Calculated properties

Compound, Symmetry, Theory, Volume [Å³/atom], measured
Na2Ti4O9, C2/m, PBEsol, 12, -
BaPdCl6, R-3, r2SCAN, 25, -
RbThZrP3, P21/m, HSEsol, 26, -
Mn12Ge11O32(CO4), P1, HSE06, 12, -
BaTa2MoO6, P-62m, r2SCAN, 15, -
NbB, I41/amd, r2SCAN, 11, NbB (Cmcm): volume = 11.39 Å³/atom (diffraction)
NiHf11O24, P-1, r2SCAN, 11, -
NaSiO(OH)3, P213, r²SCAN+rVV10, 10, -
Ni2AlGe, P21, r2SCAN, 12, -
RaBa3SrO(O2)4, P4/nmm, r2SCAN, 17, -
Zn15Hf16GeO48, R3, r2SCAN, 12, -
K2Cu2ThS4, C2/m, HSE06, 23, -
Y5HfAl3Si6, Imm2, r2SCAN, 20, -
Cs8La10N2S17, Cm, r2SCAN, 31, -
Na3LiMg2Zn2F12, I41/acd, r2SCAN, 12, -
NaMoNi4Cu2, I-4m2, r2SCAN, 15, -
LaVC2, Pnma, r2SCAN, 14, -
Cu21Mn3Si3O12(PO4)5, P1, r2SCAN, 12, -
ScTiSb, P-62m, r²SCAN+rVV10, 21, -
Ca8Ga12O25(O2), Cmm2, HSE06, 16, -
Sr3ZrGe2O9, P-3m1, r2SCAN, 12, -
Ni7Pt, R-3m, r2SCAN, 11, -
Al2S3, R-3c, r2SCAN, 17, -
Ti12Tl5C8, P-6m2, r2SCAN, 14, -